Computed values

Experimentally, undoped Zn2SiO4 (willemite, R-3) has a band gap of 5.4 eV. Calculations on Au substituting for Si in Zn2SiO4-V [Imma] (1 in 4) with PBEsol (remark: doubtful: the moment doesn't fit the electron count, so bands are partly filled on this k-mesh) yield a computed max. energy gap near EF of 1.276 eV and a computed gap between the highest occupied and lowest unoccupied levels of 0.000 eV.

Experimentally, TiSn2O4 (P42/mbc) has an optical gap of 1.5 eV (roughly, the onset of the photovoltage, at an unstated temperature, by surface photovoltage spectroscopy, on a powder). Calculations on Cd on the Ti site (CdTi) in TiSn2O4 [P4_2/mbc] (on 1 of 4 sublattice sites) with DD-r2SCANH yield a computed max. energy gap near EF of 1.456 eV and a maximum atom-resolved spin moment of 0.000 μB.

Calculations on S substituting for As (site 1 of 4) in InAl5P2As4 [P1] (1 in 8) with PBEsol yield a computed max. energy gap near EF of 1.297 eV and a computed gap between the highest occupied and lowest unoccupied levels of 0.000 eV.

Calculations on Cu on the Mg site (CuMg) in GaMg2PN4 [Pmn2_1] (25% Cu-doped) with HSE06 yield a computed max. energy gap near EF of 1.767 eV, a computed gap between the highest occupied and lowest unoccupied levels of 1.434 eV, a net magnetic moment of the simulation cell (spin only) of 1 μB and a maximum atom-resolved spin moment of 0.646 μB.

Measurements on MgCr2O4 (Fd-3m) find an optical gap of 1.95 eV (nanostructure, diffuse reflectance). With HSE06, we obtain for a neutral O vacancy (next to 4 Cr) in MgCr2O4 [Cmcm] (42-atom cell) (remark: not the ground state) a computed max. energy gap near EF of 1.738 eV, a computed gap between the highest occupied and lowest unoccupied levels of 1.738 eV, a net magnetic moment of the simulation cell (spin only) of 36 μB and a maximum atom-resolved spin moment of 2.585 μB.

When CuBS2 (I-42d) is measured, the optical gap is 3.61 eV (at an unstated temperature, by diffuse reflectance, on a powder). Calculations on chalcopyrite CuBS2 with SOGGA11 yield a computed max. energy gap near EF of 1.292 eV and a computed gap between the highest occupied and lowest unoccupied levels of 1.292 eV.

Calculations on Zn3HgTe4 [R3m] with r2SCAN yield a computed max. energy gap near EF of 0.796 eV and a computed gap between the highest occupied and lowest unoccupied levels of 0.796 eV.

Calculations on SnZnSi2O7 [C2/c] with AM05 yield a computed max. energy gap near EF of 2.990 eV and a computed gap between the highest occupied and lowest unoccupied levels of 2.990 eV.